Simulation summary

| formula | space group | case | experimental value | functional | remark | result |
|---|---|---|---|---|---|---|
| orthorhombic Sc2TeS2 | Immm, No. 71 | - | - | r²SCAN+rVV10 | - | mean atomic volume 24.9 Å³ per atom |
| cubic ordered CdTe0.75Se0.25 | P-43m, No. 215 | germanium-for-tellurium substitution (GeTe) | - | the study of a defect (r²SCAN+rVV10, against HSE06's band edges) | - | E_f(defect) at EF = (EV + EC)/2 for the most favorable chemical potentials 2.03 eV |
| (114)-oriented orthorhombic Gd3Pt4Zn4 surface | Immm, No. 71 | - | - | r2SCAN meta-GGA | - | work function Φ 3.69 eV |
| dolomite-type SrSn(BO3)2 | - | - | - | G0W0@r²SCAN | - | theoretical G0W0 band gap 7.00 eV |
| NaSr15Co8Nb8O48 | F-43m | (100) surface, no spin | - | r²SCAN+U | - | surface energy 1.31 J m⁻² |
| monoclinic Cr4Sn3Ru(PO4)8 | Cm, No. 8 | - | - | r²SCAN+U | - | mean atomic volume 11.7 Å³ per atom |
| tetragonal Mg16Co15SnGe16 | I-42m, No. 121 | - | - | r2SCAN meta-GGA | - | density 5.64 g/cm3; energy above the lowest-energy combination of other phases 41 meV per atom; cohesive energy of the solid 3.58 eV atom⁻¹; density of states at the Fermi energy 0.44 per eV per atom |
| (010)-oriented orthorhombic BeGeN2 surface | Pna2_1, No. 33 | - | - | r²SCAN+rVV10 | - | electron affinity Eea calculated with a semilocal XC functional 2.37 eV; semilocal IP 6.44 eV |
| ferroelectric lithium tantalate | - | titanium-for-tantalum substitution (TiTa) | - | the study of a defect (r²SCAN, against HSE06's band edges) | - | E_f(defect) at EF = (EV + EC)/2 for the most favorable chemical potentials 0.32 eV |
| zinc blende indium antimonide | - | - | density 5.76 g/cm³ (single crystal), cohesive energy 542 kJ/mol, or 2.81 eV per atom (heats of formation) | r²SCAN+rVV10 | - | density 5.67 g/cm3; energy above the lowest-energy combination of other phases -183 meV per atom; cohesive energy of the solid 2.92 eV atom⁻¹ |
| β-strontium aluminate | P6_3, No. 173 | - | - | r2SCAN meta-GGA | - | compression modulus 88 GPa |
| (001)-oriented triclinic Te3SeO8 surface | P-1, No. 2 | - | - | band alignment in G0W0 (on r²SCAN's bands) | - | E_vac − E_VBM (G0W0, lowest-energy surface) 7.31 eV; E_vac − E_CBM (G_0W_0) 2.88 eV |
| CaFe2(PO4)2 | P21/c | - | - | r²SCAN+U | - | shear modulus G 46 GPa; tensile modulus 118 GPa |
| La4Ge2Bi | I-42d | (310) surface | - | r²SCAN+rVV10 | - | surface energy 1.03 J m⁻² |
| tetragonal Pd3Zn | I4/mmm, No. 139 | - | - | r2SCAN meta-GGA | - | enthalpy of formation -0.34 eV atom⁻¹ |
| monoclinic potassium tetratitanate | C2/m, No. 12 | - | band gap 3.54 eV (optical absorption edge) | DD-r²SCANH | - | theoretical energy gap 5.80 eV |
| (010)-oriented orthorhombic Sc2TaC3 surface | Immm, No. 71 | - | - | r2SCAN meta-GGA | - | r2SCAN energy change on adsorption of H2 without dissociation -0.10 eV |
| tetragonal TbPt2Be2 | P4/nmm, No. 129 | neutral terbium monovacancy (VTb) | - | r2SCAN meta-GGA | 4f moments left out | change in net magnetic moment per vacancy 0.00 Bohr magnetons |
| alacranite (As8S9) | - | start: r²SCAN | - | GW (G0W0@r²SCAN) | - | theoretical energy gap 2.84 eV |
| scheelite-type KOsO4 | - | - | - | r2SCAN meta-GGA | - | density 4.78 g/cm3; energy above the lowest-energy combination of other phases -32 meV per atom; cohesive energy of the solid 4.76 eV atom⁻¹ |
| cubic Sc2O3 | Ia-3 | Ti on Sc's site | - | the study of a defect in HSE06 (with r²SCAN's lattice and size correction) | - | donor level below the CBM (HSE06) 2.06 eV; EA − E_VBM of the defect (HSE06) 5.36 eV; min(ET − EV, EC − ET) for the deepest defect level in HSE06 2.06 eV |
| tetragonal Ti5Te4 | I4/m, No. 87 | - | volume 21.65 Å³/atom (diffraction) | r²SCAN+rVV10 | - | mean atomic volume 22.4 Å³ per atom |
| (001)-oriented orthorhombic KNaBi2Ti4O12 surface | Amm2, No. 38 | - | - | r2SCAN meta-GGA | - | surface energy 0.69 J m⁻² |
| CoRu11O48 | P1 | - | - | r²SCAN+rVV10 | - | compression modulus 17 GPa |